Computed values

DFT-HSE06 run on yttrium cyanamide (C2/m, #12) finished: computed E_gap = 3.6 eV
GW (G₀W₀@r²SCAN) run on ZrCuSiAs-type ZnLaAsO (P4/nmm, #129) finished: computed E_gap = 1.6 eV; vs measured: band gap = 1.5 eV (tetragonal ZrCuSiAs-type, quoted from earlier work)
DFT-HSE06 run on GaAuTi (F-43m, #216) finished: computed E_gap = 1.0 eV
r²SCAN+rVV10 run on BiLa6Sb2Se3 (C2/m, #12) finished: computed E_gap = 0.0 eV
DFT-HSE06 run on NiRe2O8·4H2O (P-1, #2) finished: computed E_gap = 4.7 eV
r²SCAN+U+rVV10 run on Fe2PbCsBr8 (Cm, #8) finished: computed E_gap = 1.4 eV
DFT-HSE06 run on PbV6O11 (Cc) finished: computed E_gap = 1.6 eV
r²SCAN+U+rVV10 run on KSrMn2Br8 (P-3) finished: computed E_gap = 0.0 eV
DFT-HSE06 run on Cu2H3F6 (C2/c, #15) finished: computed E_gap = 0.6 eV
r²SCAN+rVV10 run on CdBiO2I (P2_1/m, #11) finished: computed E_gap = 2.5 eV; vs measured: CdBiO2I (alloy, I4/mmm): band gap = 2.52 eV (nanostructure, optical absorption edge)
DFT-HSE06 run on UY3Tl4S8 (R-3m, #166) finished: computed E_gap = 1.1 eV
DFT-HSE06 run on K3BF6 (Cmc2_1, #36) finished: computed E_gap = 7.8 eV
r²SCAN+rVV10 run on CuZnCl4 (P-1) finished: computed E_gap = 1.1 eV
DFT-HSE06 run on tetragonal CuSrO2 finished: computed E_gap = 2.2 eV; vs measured: CuSrO2 (phase not stated): optical gap = 1.8 eV (charge-transfer gap)
DFT-HSE06 run on potassium palladium(II) chloride (P4/mmm, #123) finished: computed E_gap = 3.1 eV; vs measured: optical gap = 1.83 eV (single crystal, 8 K, optical absorption)
DFT-HSE06 run on Na2LiGdBr6 (R3) finished: computed E_gap = 5.3 eV